Crystal  Space group  Case  Theory  Remark  Highest-frequency Γ mode without LO–TO splitting [1/cm]  expt.
orthorhombic Ga3AlBAs5  Imm2  -  r²SCAN  without LO-TO splitting  575  -
trigonal indium tin antimonide InSnSb  P3m1  -1.5% uniaxial strain along [0001]  SevenNet-0 (machine-learned potential)  without LO-TO splitting  102  -
rhombohedral titanium vanadium molybdenum carbide Ti4VMo3C4  R3m  -  PBEsol  without LO-TO splitting  719  -
monoclinic potassium gold copper selenide K2AuCuSe2  C2/m  -  SevenNet-0 (machine-learned potential)  without LO-TO splitting  262  -
ZnTl2SnAs4  I-42m  on the lattice of ZnTl2SnP4  r²SCAN  without LO-TO splitting  263  -
cubic Ag3Ga intermetallic  Pm-3m  +0.8% biaxial strain in the (111) plane  PBEsol  without LO-TO splitting  169  -
monoclinic InSiTe2S  C2  at 0.5 GPa  PET-OMat-S+D3(BJ) (machine-learned potential)  without LO-TO splitting  531  -
MoC  Cmcm  on the lattice of MoB  HSE06  without LO-TO splitting  652  -
tetragonal BSi2As  I-42d  +1% biaxial strain in the (100) plane  SOGGA  without LO-TO splitting  742  -
rhombohedral magnesium sulfide MgS  R3m  -  PBEsol  without LO-TO splitting  369  MgS (Fm-3m): highest zone-centre phonon = 240 cm⁻¹ (infrared spectroscopy)
orthorhombic MoPdGeSi  Pmn21  -  r²SCAN  without LO-TO splitting  379  -
PtAg2Cu3  P-6m2  -  r²SCAN  without LO-TO splitting  217  -
rhombohedral InBPSb  R3m  -  r²SCAN  without LO-TO splitting  632  -
trigonal tantalum niobium hafnium carbide Ta3NbHf2C6  P3m1  -  PBEsol  without LO-TO splitting  704  -
TiTaMo2  Pmmm  -  SevenNet-l3i5 (machine-learned potential)  without LO-TO splitting  231  -
tetragonal NbCu2 intermetallic  I4/mmm  on the lattice of NbPt2  HSEsol  without LO-TO splitting  194  -